Q: What does PBE give for Hf4TiCN4 (space group Cm, monoclinic)?
A: The unit cell dimension a is 5.535 Å, the lattice constant b is 3.196 Å and the unit-cell edge length c is 13.12 Å.

Q: What does r2SCAN give for Zr2CSn MAX phase (space group P63/mmc)?
A: The unit cell dimension a is 3.378 Å and the unit-cell edge length c is 14.64 Å.
In experiments on Zr2CSn (P63/mmc), a = 3.358 Å (powder).

Q: What does PBEsol give for ordered Ta0.25Nb0.75Se2 (space group P2/m, monoclinic)?
A: The unit cell dimension a is 5.754 Å, the lattice constant b is 3.403 Å and the unit-cell edge length c is 13.05 Å.

Task: estimate the PBEsol result for Sn at the As position (site 2 of 3) in ordered AlP0.5As0.5 (space group Cm, monoclinic) (1/18 substitution).
Answer: unit cell dimension a 20.59 Å, lattice constant b 3.923 Å, unit-cell edge length c 6.866 Å, average nearest-neighbor distance at the 4-coordinate dopant site 2.611 Å and atomic volume change ΔΩ/Ω0 0.722 %

Task: estimate the PBEsol result for Sc at the Ti position in MgB2TiO6 (space group R-3, rhombohedral) (1/4 substitution).
Answer: unit cell dimension a 4.676 Å, unit-cell edge length c 14.67 Å, average nearest-neighbor distance at the 6-coordinate dopant site 2.091 Å and atomic volume change ΔΩ/Ω0 1.910 %

Q: What does r2SCAN give for ordered Mg0.2Zn0.8S0.2Se0.8 (space group R3m, rhombohedral)?
A: The unit cell dimension a is 4.000 Å and the unit-cell edge length c is 49.24 Å.

Task: estimate the PBE result for MoRuP (space group P-62m, hexagonal).
Answer: unit cell dimension a 6.062 Å, unit-cell edge length c 3.878 Å, crystal density 9.201 g/cc, mean nearest-neighbour distance 2.357 Å and minimum distance between any two atoms 2.271 Å

Task: estimate the PBEsol result for Ga at the Si position (site 1 of 7) in ordered Sn0.125Si0.875 (space group Cm, monoclinic) (3.57% Ga-doped).
Answer: unit cell dimension a 13.11 Å, lattice constant b 3.922 Å, unit-cell edge length c 6.850 Å and atomic volume change ΔΩ/Ω0 0.327 %

Task: estimate the PBEsol result for Pb substituting for Li in layered LiCoO2 (space group R-3m) (1 in 7).
Answer: unit cell dimension a 2.888 Å, unit-cell edge length c 14.45 Å, average nearest-neighbor distance at the 6-coordinate dopant site 2.311 Å and atomic volume change ΔΩ/Ω0 10.20 %

Q: What does PBE give for TiTaNbC3 (space group I4mm, tetragonal)?
A: The unit cell dimension a is 3.140 Å, the unit-cell edge length c is 13.29 Å, the crystal density is 9.068 g/cc, the mean nearest-neighbour distance is 2.180 Å and the minimum distance between any two atoms is 2.171 Å.

Q: What does r2SCAN give for Cu at the Zn position in ZnAg3 (space group P63/mmc, hexagonal) (16.7% Cu-doped)?
A: The unit cell dimension a is 5.705 Å, the unit-cell edge length c is 4.645 Å, the average nearest-neighbor distance at the 12-coordinate dopant site is 2.834 Å and the atomic volume change ΔΩ/Ω0 is -0.734 %.

Task: estimate the PBE result for ordered Ge0.625Si0.375 (space group P3m1, trigonal).
Answer: unit cell dimension a 3.987 Å and unit-cell edge length c 13.07 Å